orthorhombic FeHoO₃ by r2SCANh (remark: 4f levels left out) → computed band gap 3.1 eV; vs observed: band gap 2.07 eV (orthorhombic GdFeO3-type perovskite, powder, 300 K, UV-Vis-NIR absorption)
CaGeO3 perovskite (Pnma) by r2SCAN+D4 → isotropic shear modulus 118 GPa, isotropic Young's modulus 297 GPa, isotropic Poisson's ratio 0.256, elastic constant C11 346 GPa, elastic constant C12 129 GPa, elastic constant C13 116 GPa; vs observed: shear modulus 109 GPa (perovskite, isotropic aggregate)
corundum-type Mg4Ta2O9 (P-3c1) by HSEsol → computed least direct gap 6.01 eV
MoO₅V (P4/n, no. 85) by AM05 (remark: in its own antiferromagnetic order) → magnetic moment 0.0 μB per atom
chalcopyrite AlCuTe₂ by r2SCAN+rVV10 → volume 27 Å³ per atom
LiSrBO3 (P21/c) by r²SCAN → lattice constant a 6.478 Å, lattice constant b 6.699 Å, lattice constant c 7.682 Å, cell angle β 122.64 degrees; vs observed: a = 6.476, b = 6.684 Å (diffraction, on the paper's own axes)
Ge₃Zr₅ (P6₃/mcm, no. 193) by BEEF-vdW → magnetic moment 0.0 μB per atom
Ba₃O₁₅Sr₂Ti₅ (C2/m, no. 12) by r2SCAN+rVV10 → volume 12 Å³ per atom
AuCdCsS₂ (Cmme, no. 67) by optB88-vdW → formation energy -0.8 eV per atom
CsCl-type BrCs by SCAN (remark: without LO-TO splitting) → highest zone-center phonon 72 cm⁻¹; vs observed: highest zone-centre phonon 76.39 cm⁻¹ (measured phonon dispersion)
P-phase NaNbO₃ (Pbcm, no. 57) by rVV10 → volume 12 Å³ per atom; vs observed: volume 11.88 Å³/atom (diffraction)
BaCuSeF (P4/nmm) by HSE → computed least direct gap 2.61 eV; vs observed: band gap 3.0 eV (P4/nmm, 298 K, bulk, undoped)
layered CoLiO₂ by optB86b-vdW → lattice constant a 2.833 Å, lattice constant c 13.857 Å; vs observed: a = 2.816, c = 14.08 Å (HT-LCO, layered)
Pb₂Pd (I4/mcm, no. 140) by revTPSS → formation energy -0.2 eV per atom
LaCuOS (P4/nmm) by GGA-PBE → lattice constant a 3.997 Å, lattice constant c 8.560 Å; vs observed: a = 3.996, c = 8.517 Å (diffraction)
rock-salt YbSe (Fm-3m) by revTPSS → bulk modulus 60 GPa; vs observed: bulk modulus 61 GPa (powder, high-pressure X-ray diffraction)
NiAs-type PbPt by vdW-DF2 → volume 27 Å³ per atom; vs observed: volume 21.49 Å³/atom (diffraction)
brown phase BaCuNd₂O₅ by RPBE (remark: in its own antiferromagnetic order; 4f moments left out) → magnetic moment 0.0 μB per atom
Bi₂Mo₂O₉ (P2₁/c, no. 14) by revTPSS → lattice constant a 11.879 Å, lattice constant b 10.860 Å, lattice constant c 16.827 Å, cell angle β 134.51 degrees
inverse spinel CoGa₂O₄ (Imma, no. 74) by r2SCAN+D4 → lattice constant a 5.763 Å, lattice constant b 5.912 Å, lattice constant c 8.356 Å
Ag₆Mo₁₀O₃₃ (P1̄, no. 2) by HSE (remark: it relaxed far from the starting structure) → computed band gap 3.5 eV
spinel Fe₂O₄Zn, r2SCAN+U relaxed structure by PBE0 → computed band gap 3.6 eV; vs observed: optical gap 1.9 eV (spinel, indirect)
Cl₃Y (C2/m, no. 12) by B3LYP (remark: it relaxed far from the starting structure) → computed least direct gap 6.86 eV
C16 NiZr₂ (I4/mcm, no. 140) by PBE0 → magnetic moment 0.0 μB per atom